Calculated properties

1. tetragonal TlInAl2Po4 in I422, no. 97: r²SCAN calculated band gap Eg 0.22 eV
2. (101) tetragonal ordered CoIn0.2Al0.8 surface in P4/mmm, no. 123, 5.6 Å thick layer: r²SCAN calculated band gap Eg 0.00 eV
3. (001) monoclinic intermetallic Mg2YGa4 surface in C2/c, no. 15, 14.4 Å thick layer: HSE06 calculated band gap Eg 0.00 eV
4. tetragonal intermetallic Pt3Pd2 in I4/mmm, no. 139: HSE06 calculated band gap Eg 0.00 eV
5. NbW2S3Te2Se in Cm: HSE06+D3(BJ) calculated band gap Eg 0.00 eV
6. Sc5GeTe5 in C2/m, (100) surface, 12.1 Å film: HISS calculated band gap Eg 0.00 eV
7. monoclinic copper iridium sulfide CuIrS2 in C2/m, no. 12: LDA calculated band gap Eg 0.32 eV
8. (110) tetragonal intermetallic Nb8Au surface in I4/mmm, no. 139, 13.7 Å thick layer: HSE06 calculated band gap Eg 0.00 eV
9. (110) fergusonite lanthanum niobate surface, 9.8 Å thick layer: HSE06 calculated band gap Eg 5.29 eV [experiment: bulk LaNbO4 (monoclinic fergusonite, C2/c): band gap 4.35 eV (powder, UV-vis diffuse reflectance)]
10. cubic intermetallic MgPd2Cu in Fm-3m, no. 225: HSE06 calculated band gap Eg 0.00 eV
11. orthorhombic ordered In0.25Ga0.75As0.125P0.375Sb0.5 in Fmm2, no. 42: B1WC calculated band gap Eg 0.64 eV
12. PbSnMgSe3 in C2: HSE06 calculated band gap Eg 0.76 eV
13. CuGeAsS in R3m, (11-20) surface, 7.6 Å film: r²SCAN calculated band gap Eg 0.47 eV
14. RbTl2TaSe4 in I-42m: HSE06 calculated band gap Eg 3.04 eV
15. (10-10) rhombohedral intermetallic SrMg2Ag2Sn2 surface in R-3m, no. 166, 4.1 Å thick layer: HSE06 calculated band gap Eg 0.00 eV
16. (010) monoclinic cadmium mercury sulfide CdHg2S3 surface in Cc, no. 9, 12.4 Å thick layer: PBEsol calculated band gap Eg 0.69 eV